Computed values

RbScPBr (R3m) was studied in MACE-MPA-0 (machine-learned potential) (remark: without LO-TO splitting), where its highest-frequency Γ mode without LO–TO splitting equals 279 cm⁻¹.
LaYAlScO6 (R3) was studied in DFT-PBEsol, where its E_form equals -3.3 eV/atom.
ordered Cd0.5Zn0.5Se (R3m) (biaxially strained by -1% in the (0001) plane) was studied in HSE06@PBE, where its calculated minimum direct energy gap equals 1.674 eV. In the lab, unstrained Cd0.5Zn0.5Se (alloy, F-43m) shows a band gap of 2.1 eV (experimental value quoted from Adachi's 2009 compilation).
Tl2ZnHfS4 (C2/m) was studied in DFT (LDA) (remark: doubtful: it includes the strain energy of another functional's geometry), where its E_form equals -0.9 eV/atom.
Within LAK, a free-standing 2D crystal of ordered AlTe0.5Se0.5 (remark: doubtful) is found to have an E_vac − E_CBM of 3.4 eV.
Within BLYP, YAlSi2O7 (C2/m) is found to have a me* of 0.54 m_0.
orthorhombic tridymite (SiO2) (C2221) (+2% biaxial strain parallel to (001), zero out-of-plane strain) was studied in DFT-r2SCAN, where its calculated minimum direct energy gap equals 6.245 eV. Measurements on unstrained SiO2 (P42/mnm) find an optical gap of 8.75 eV (single crystal, 290 K, optical absorption threshold).
Within HSE06@PBE, Li2SbNbO6 (R3) is found to have a calculated minimum direct energy gap of 4.907 eV.
Within LAK, CdAg (Pm-3m) (at the lattice parameters of MgAg) is found to have an electronic DOS in a window of about ±0.2 eV centered on the Fermi energy of 0.248 states/eV per atom.
Within revPBE, Ag3Bi (P-6m2) is found to have an electronic DOS in a window of about ±0.2 eV centered on the Fermi energy of 0.363 states/eV per atom and an average Fermi velocity of 8.923 10⁵ m/s.
Within DFT-r2SCAN, cubic TiO2 (Fm-3m) (at 6 GPa) is found to have a static relative permittivity of 288. As measured, TiO2 (rutile, P42/mnm) at ambient pressure has a static permittivity of 173 (single crystal, along the principal crystal axis).
NaLiHfMoO6 (R3) was studied in DFT-PBE (remark: doubtful: it includes the strain energy of another functional's geometry), where its E_form equals -2.5 eV/atom.
Within PET-MAD-S 1.6 (machine-learned potential), SiGe (Pmma) is found to have a V/N of 21 Å^3/atom.
Within DFT-r2SCAN, Li12Mn4SO11 (Amm2) (remark: not the ground state) is found to have a net magnetization of 0.6 Bohr magnetons per atom.
Within DFT-PBE, B3 AlP (-3% biaxial strain parallel to (110), zero out-of-plane strain) is found to have an average nearest-neighbor distance of 2.329 Å, a minimum distance from Al to its nearest neighbors of 2.329 Å and a first-shell Al bond distance (max.) of 2.344 Å.
Within DFT-r2SCAN, ordered Cs0.5Na1.5VF6 (P-4m2) is found to have a net magnetization of 0.1 Bohr magnetons per atom.
Within r2SCAN+SOC, WN (P63mc) (at 8 GPa) is found to have an electronic DOS in a window of about ±0.2 eV centered on the Fermi energy of 0.639 states/eV per atom and an average Fermi velocity of 3.934 10⁵ m/s.
NaLi2VF8 (Cmcm) was studied in PBE+U, where its largest local magnetic moment (spin contribution) equals 0.000 μ_B.
Chevrel-phase Mo6TlSe8 was studied in DFT-PBE, where its electronic DOS in a window of about ±0.4 eV centered on the Fermi energy equals 0.492 states/eV per atom.
Within PET-OMat-S (machine-learned potential), ordered TlGaSe0.5Te1.5 (Pma2) is found to have a highest Gamma-point phonon wavenumber of the calculated cell of 236.0 cm⁻¹ and an energy per atom referenced to the Fmm2 atomic arrangement of 1.495 meV/atom.
Within DFT-PBE, CdS (I-4m2) (at the lattice parameters of MnS) is found to have an average nearest-neighbor distance of 2.374 Å and a ⟨d⟩ from the Cd site to its 4 NNs of 2.374 Å.
GdErV2O8 (I-4m2) (+3.6% shear strain between [110] and [001]) was studied in CHGNet 0.3.0 (machine-learned potential), where its strain energy per atom equals 1.608 meV/atom and its shear stress τ equals 1.009 GPa.
Within CHGNet 0.3.0 (machine-learned potential), In2GaScN4 (I-4) (+2.4% biaxial strain in the (100) plane) is found to have a V/N of 15 Å^3/atom.
Within r2SCAN+D3(BJ), MgI2 (P42/nmc) (remark: doubtful) is found to have a reciprocal of the direction-averaged inverse hole effective mass of 1.750 m_0.
Within DFT-r2SCAN, CdAs2 (I4122) is found to have a calculated band gap Eg of 0.6 eV. Experiment gives CdAs2 (I4122) a band gap of 0.99 eV (300 K, optical absorption).
B1 HfC was studied in DFT-PBE, where its bulk modulus B equals 240 GPa. In the lab, it shows a bulk modulus of 242 GPa (B1 NaCl, 298 K).
Fe3Co2Ni (P4/mmm) was studied in PET-OMat-S (machine-learned potential), where its elastic tensor component C44 equals 105.4 GPa and its Poisson's ratio νH in the Hill approximation equals 0.397.
LiPdFeF6 (P-31c) was studied in DFT-r2SCAN, where its largest local magnetic moment (spin contribution) equals 4.230 μ_B.
Mg2VO4 (Fd-3m) (spins antiparallel between neighbouring (001) planes) was studied in DFT-r2SCAN, where its V/N equals 10 Å^3/atom.
MnRh (Pm-3m) was studied in PET-OMat-S (machine-learned potential), where its Hill shear modulus equals 85.22 GPa, its E_VRH equals 213.8 GPa, its elastic tensor component C11 equals 247.6 GPa, its elastic tensor component C12 equals 93.77 GPa, its elastic tensor component C44 equals 91.26 GPa and its Poisson's ratio νH in the Hill approximation equals 0.254.
Sc2AlIn3N6 (C2/m) (+3.38% [100]/[010] shear strain) was studied in DFT-PBEsol, where its calculated minimum direct energy gap equals 2.203 eV.
Within r2SCAN+rVV10, TiHfSe2Te2 (Pm) is found to have a calculated band gap Eg of 0.0 eV.